formula & space group & system & lab value & theory & remark & result \\
\hline
Cu$_{2}$CrSe$_{4}$ & I-42m & nanosheet, number of layers: 1 & - & HISS & - & calculated direct gap E$_{g}$,dir 1.532 eV \\
Bi$_{2}$Te$_{3}$ (bismuth telluride) & R3m & - & Bi2Te3 (R-3m): smallest direct gap = 0.18 eV & LDA & - & calculated direct gap E$_{g}$,dir 0.173 eV \\
ordered Hf$_{0.25}$Zr$_{0.75}$S$_{2}$ & P2/m & nanosheet, number of layers: 1 & - & HSE03 & - & calculated direct gap E$_{g}$,dir 1.855 eV; hole effective mass (harmonic mean over directions) 0.270 m₀ \\
ordered AgIn$_{0.5}$Ga$_{0.5}$SeTe (100) surface & C2 & 6.2 Å thick film & - & r2SCAN & doubtful: the cells may differ in a second way, such as a distortion that only some of them made, so their differences needn't come from the stated change & calculated direct gap E$_{g}$,dir 1.032 eV \\
ZrSnO$_{4}$ & I-4m2 & - & - & HSE06 & - & calculated direct gap E$_{g}$,dir 5.359 eV \\
ordered AlAs$_{0.25}$Sb$_{0.75}$ (11-20) surface & P3m1 & 6.4 Å thick film & - & HSEsol & - & calculated direct gap E$_{g}$,dir 1.212 eV \\
ordered Cs$_{0.5}$Rb$_{0.5}$SbS$_{2}$ (100) surface & C2 & 19.7 Å thick film & - & HSEsol & - & calculated direct gap E$_{g}$,dir 2.545 eV \\
LiBi$_{3}$O$_{4}$At$_{2}$ (110) surface & Amm2 & 4.0 Å thick film & - & HSE06 & - & calculated direct gap E$_{g}$,dir 2.886 eV \\
AlSiP$_{3}$ (001) surface & Pnma & 12.1 Å thick film & - & SOGGA & - & calculated direct gap E$_{g}$,dir 0.596 eV \\
ordered InP$_{0.4}$As$_{0.6}$ (100) surface & I-4m2 & 8.5 Å thick film & InP0.4As0.6 (alloy, F-43m): band gap = 0.79 eV (film, 77 K, photoluminescence) & LDA & - & calculated direct gap E$_{g}$,dir 0.850 eV \\
MgZrN$_{2}$ & - & film, in (001) orientation,, thickness ≈ 11 Å, indexed as {11-20} in the underlying hexagonal cell & - & SCAN+rVV10 & - & calculated direct gap E$_{g}$,dir 1.902 eV \\
AgZnVO4 & - & (100) film, about 8 Å thick, with S for the outermost O & - & PBEsol & - & calculated direct gap E$_{g}$,dir 1.654 eV \\
Sr$_{3}$SeTe$_{2}$ & Immm & - & - & GW (G0W0 from PBEsol) & - & calculated direct gap E$_{g}$,dir 3.406 eV \\
Sc2InN3 & Pmmn & (010) surface, 9.1 Å film & - & HSEsol & - & calculated direct gap E$_{g}$,dir 2.479 eV \\
Cd2ZnSeTe2 & Cmc21 & (100) surface, 13.2 Å film & - & r2SCAN+D3(BJ)-ATM & - & calculated direct gap E$_{g}$,dir 1.887 eV \\
ordered Hf$_{0.6}$Ti$_{0.4}$SSe & Cm & nanosheet, number of layers: 1 & - & HSE12 & - & calculated direct gap E$_{g}$,dir 1.168 eV \\
RbCaBrI$_{2}$ (010) surface & P2$_{1}$/m & 6.9 Å thick film & - & HSE06 & - & calculated direct gap E$_{g}$,dir 4.390 eV \\
AlP$_{3}$ (0001) surface & R-3m & 9.1 Å thick film & - & HSE06 & - & calculated direct gap E$_{g}$,dir 1.137 eV \\
Hg$_{3}$S$_{2}$Se & P3m1 & - & - & HSEsol+SOC & - & calculated direct gap E$_{g}$,dir 0.227 eV \\
Ca$_{2}$CdSb$_{2}$ & Pnma & - & - & SG4 & - & calculated direct gap E$_{g}$,dir 0.230 eV \\
ordered PbSe$_{0.5}$Te$_{0.5}$ (010) surface & C2/m & 11.1 Å thick film & bulk PbSe0.5Te0.5 (alloy, Fm-3m): band gap = 0.3 eV (300 K, optical gap) & HSE06 & - & calculated direct gap E$_{g}$,dir 0.821 eV \\
Mg$_{3}$Zn$_{3}$S$_{5}$Se (010) surface & Cm & 17.7 Å thick film & - & HSE12 & - & calculated direct gap E$_{g}$,dir 4.024 eV \\
ScNbN$_{2}$ (11-20) surface & P6$_{3}$/mmc & 7.6 Å thick film & - & HSE06 & doubtful: the k-points may have missed a band edge, or a crossing of bands & calculated direct gap E$_{g}$,dir 0.235 eV \\
InSbSnS (11-20) surface & R3m & 9.5 Å thick film & - & HLE16 & - & calculated direct gap E$_{g}$,dir 1.018 eV \\